Calculated properties

Q: What does PET-OMat-S (machine-learned potential) give for LiSrAs (P63/mmc)?
A: The mean atomic volume is 24 Å^3/atom.
In experiments on LiSrAs (Pnma), the volume is 23.13 Å³/atom (295 K, diffraction).

Q: What does DFT (r2SCAN) give for BaPt2Cu2 (I4/mmm)?
A: The mean atomic volume is 20 Å^3/atom.

Q: What does MACE-MPA-0 (machine-learned potential) give for Sr3CaS4 (#221)?
A: The mean atomic volume is 27 Å^3/atom.

Q: What does DFT (LDA) give for MgGa2GeN4 (#121)?
A: The mean atomic volume is 11 Å^3/atom.

Q: What does rVV10 give for AsCl2Br (#1)?
A: The mean atomic volume is 30 Å^3/atom.

Task: estimate the MS-B86bl result for Mg3ZnO4 (#65) (pressurized to 4 GPa).
Answer: mean atomic volume 9 Å^3/atom

Task: estimate the DFT (r2SCAN) result for Y6SbO12 (R-3).
Answer: mean atomic volume 14 Å^3/atom

Q: What does GFN1-xTB (tight binding) give for Ge7C (#38)?
A: The mean atomic volume is 21 Å^3/atom.

Q: What does DFT-PBEsol give for LaZrSi3 (P63/mmc)?
A: The mean atomic volume is 21 Å^3/atom.

Q: What does r2SCAN+rVV10 give for SnI2 (P3m1)?
A: The mean atomic volume is 41 Å^3/atom.

Q: What does PET-MAD-S 1.6 (machine-learned potential) give for Ba2Au3Pb (#25)?
A: The mean atomic volume is 30 Å^3/atom.

Task: estimate the AM05 result for CsSnAlF6 (#1).
Answer: mean atomic volume 18 Å^3/atom

Task: estimate the r2SCAN+D3(BJ)-ATM result for Cu3AgIn (#8).
Answer: mean atomic volume 14 Å^3/atom

Q: What does HISS give for Ru2RhAl3 (Cmmm)?
A: The mean atomic volume is 13 Å^3/atom.

Q: What does DFT-PBEsol give for Ba6HfO8 (#225) (pressurized to 1 GPa)?
A: The mean atomic volume is 20 Å^3/atom.

Q: What does optPBE-vdW give for LaTiBN (#129)?
A: The mean atomic volume is 15 Å^3/atom.